First-principles data

Calculations on RuCo3Ge2Si2 in Cm with MACE-MPA-0 (machine-learned potential) yield a bulk modulus of 179 GPa. Calculations on RhAl in R-3m with GGA-PBE yield a bulk modulus of 170 GPa. With LDA, we obtain for In2CS in P3m1, #156 a bulk modulus of 78 GPa. Calculations on ordered AgIn0.5Ga0.5Te2 in Fmm2, #42 with PET-OMAD-S (machine-learned potential) yield a bulk modulus of 45 GPa. With PET-OMat-S (machine-learned potential), we obtain for Co2OS in R3m, #160 (remark: doubtful: it relaxed to a cell whose proportions differ from the given one's by over 8%) a bulk modulus of 115 GPa. Calculations on ZnCuO2 in P-6m2, #187 with GGA-PBE (remark: doubtful: the cell is unstable against strain in DFT) yield a bulk modulus of 147 GPa. Calculations on In5P2As3 in Cm with GFN1-xTB (tight binding) yield a bulk modulus of 58 GPa. With GGA-PBEsol, we obtain for CdHgSeTe in P3m1 a bulk modulus of 46 GPa. Calculations on SnPbBa2O6 in Fm-3m, #225 with r²SCAN yield a bulk modulus of 125 GPa. Calculations on Ga4TeSe3 in P3m1 with PET-OMat-S+D3(BJ) (machine-learned potential) yield a bulk modulus of 30 GPa. With PET-OMat-S (machine-learned potential), we obtain for B3AlN2P2 in P3m1 a bulk modulus of 172 GPa. With PET-OMat-S (machine-learned potential), we obtain for rock-salt scandium mononitride (on the lattice of HfN) a bulk modulus of 188 GPa. Experiment gives ScN (Fm-3m) a bulk modulus of 221 GPa (powder, synchrotron XRD in a diamond anvil cell to 53.9 GPa). With MACE-MPA-0 (machine-learned potential), we obtain for collapsed tetragonal LaFe2As2 in I4/mmm a bulk modulus of 122 GPa. With PET-OMat-S (machine-learned potential), we obtain for Co3PtSi8 in C2/m a bulk modulus of 159 GPa. With revPBE, we obtain for wurtzite aluminum arsenide a bulk modulus of 64 GPa. Experiment gives AlAs (zincblende, F-43m) a bulk modulus of 74 GPa. Calculations on ZnMn2S3 in C2/c, #15 with PET-OMat-S (machine-learned potential) (remark: not the ground state) yield a bulk modulus of 62 GPa. With MACE-MPA-0 (machine-learned potential), we obtain for CoPdGeSi in Pmn21 a bulk modulus of 148 GPa. With vdW-DF, we obtain for Al2GaP2N in Imm2, #44 a bulk modulus of 88 GPa. With SevenNet-0 (machine-learned potential), we obtain for magnesium metatitanate (MgTiO3) in C2/c, #15 a bulk modulus of 105 GPa. In the lab, MgTiO3 (R-3) shows a bulk modulus of 161 GPa (single crystal, high-pressure single-crystal X-ray diffraction). With MACE-MPA-0 (machine-learned potential), we obtain for ordered Al0.4Sc0.6N in C2/m, #12 a bulk modulus of 220 GPa. Calculations on In3Mg in I4/mmm, #139 with GGA-PBE yield a bulk modulus of 37 GPa. With GGA-PBE, we obtain for InBN2 in P-4m2, #115 a bulk modulus of 204 GPa. Calculations on C3Si in P-4m2, #115 with LDA yield a bulk modulus of 301 GPa. Calculations on EuFe2PAs in I4mm with SevenNet-0 (machine-learned potential) yield a bulk modulus of 68 GPa. Calculations on diamond cubic silicon in Fd-3m, #227 with GGA-PBEsol yield a bulk modulus of 94 GPa. Measurements on it find a bulk modulus of 97.9 GPa (diamond anvil XRD). With MACE-MPA-0 (machine-learned potential), we obtain for sulvanite-type copper niobium sulfide a bulk modulus of 40 GPa. With SevenNet-0 (machine-learned potential), we obtain for FeZrO3 in R-3 (remark: not the ground state) a bulk modulus of 129 GPa. With PET-OMat-S (machine-learned potential), we obtain for Sc2Ni2SnSe in R3m a bulk modulus of 94 GPa. With PET-MAD-S 1.6 (machine-learned potential), we obtain for K6NbAsSe8 in R3 a bulk modulus of 17 GPa. With MACE-MPA-0 (machine-learned potential), we obtain for MgGeNSb in P3m1 a bulk modulus of 49 GPa. Calculations on LaCoAl2 in Cmmm with PET-OMat-S (machine-learned potential) yield a bulk modulus of 64 GPa. With MACE-MPA-0 (machine-learned potential), we obtain for Cu2Pt in Fm-3m, #225 (on the lattice of PtAl2) a bulk modulus of 81 GPa.